Simulation summary

| crystal | space group | method | computed band gap E_g [eV] | expt. |
|---|---|---|---|---|
| Nb4Zr4CuLi11Te8O48 | P1, no. 1 | r2SCANh | 1.52 | - |
| SnGe4Si3 | Amm2, no. 38 | DFT-HSE06 | 0.54 | - |
| Ruddlesden-Popper Sr2TiO4 | I4/mmm | DFT-HSE06 | 3.57 | band gap 3.33 eV (Ruddlesden-Popper n=1 layered perovskite, tetragonal, powder, UV-Vis diffuse reflectance) |
| CuCs3Si2Te2S4 | C2/c, no. 15 | r2SCAN+rVV10 | 1.37 | - |
| AuBa2I3 | P21/m, no. 11 | DFT-HSE06 | 2.00 | - |
| Hf3N4 | Fd-3m, no. 227 | DFT-HSE06 | 1.93 | Hf3N4 (cubic (c-Hf3N4), I-43d): band gap 1.8 eV |
| Ti3Ge2C2 | P-3m1 | DFT-r2SCAN | 0.00 | - |
| HgZnSn2P4 | I-4 | DD-r2SCANH with spin-orbit coupling | 1.04 | - |
| Sr2LiSiH | P63/mmc, no. 194 | HSEsol | 1.07 | - |
| hexagonal ZnS | - | r2SCANh | 3.45 | band gap 3.91 eV (2H, 2 K, gap at Gamma) |
| Ca5(PO4)3Br | P63/m | DFT-HSE06 | 6.10 | - |
| 3R-ZrCl2 | R3m, no. 160 | DFT-HSE06 | 1.39 | - |
| AuScO2 | R-3m | DFT-HSE06 | 2.95 | - |
| ScY2Lu2Ge3 | R-3m, no. 166 | DFT-r2SCAN | 0.00 | - |
| rutile SnO2 | P42/mnm, no. 136 | DD-RSH-CAM with spin-orbit coupling | 4.23 | band gap 3.5 eV (rutile) |
| InI | Fm-3m, no. 225 | DFT-HSE06 | 1.86 | - |